First-principles data

At the PET-OMAD-S (machine-learned potential) level, SrMgSi (space group Pnma, orthorhombic) shows a mean atomic volume of 24.7 Å³/atom.
At the DFT-r2SCAN level, Zr₂N₂Se (space group P6₃/mmc, hexagonal) shows a mean atomic volume of 15.3 Å³/atom.
According to DFT-r2SCAN, rock-salt SnSe (space group Fm-3m, cubic) has a mean atomic volume of 27.1 Å³/atom. In the lab, it shows a volume of 27.27 Å³/atom (diffraction).
According to GFN1-xTB (tight binding), In₂Al₂P₃As (space group P-4m2, tetragonal) has a mean atomic volume of 24.0 Å³/atom.
At the PET-MAD-S 1.6+D3(BJ) (machine-learned potential) level, Ba2CN2Br2 (space group C2/m) (-1% biaxial strain in the (001) plane) shows a mean atomic volume of 26.2 Å³/atom.
According to vdW-DF, NaGeP (space group R3m, rhombohedral) has a mean atomic volume of 23.5 Å³/atom.
At the PET-OMat-S (machine-learned potential) level, ilmenite-type ZnGeO₃ ((0001) biaxial strain, ε = +1.2%) shows a mean atomic volume of 10.5 Å³/atom.
According to DFT-PBEsol, Ti₂Ni (space group I4/mmm, tetragonal) has a mean atomic volume of 14.1 Å³/atom. In the lab, Ti2Ni (Fd-3m) shows a volume of 15.11 Å³/atom (diffraction).
According to DFT-r2SCAN, MgSc₂Sn (space group P4/mmm, tetragonal) has a mean atomic volume of 22.2 Å³/atom.
At the HISS+SOC level, Mo₂N (space group R-3m, rhombohedral) (under 8 GPa) shows a mean atomic volume of 11.4 Å³/atom. In experiments on Mo2N (I41/amd) at ambient pressure, the volume is 11.76 Å³/atom (diffraction).
At the DFT-PBEsol level, CrCu₅ (space group Cmmm, orthorhombic) (remark: not the ground state) shows a mean atomic volume of 11.8 Å³/atom.
According to SG4, Ag₂HgGeTe₄ (space group I-4, tetragonal) ((001) biaxial strain, ε = +0.75%) has a mean atomic volume of 31.3 Å³/atom.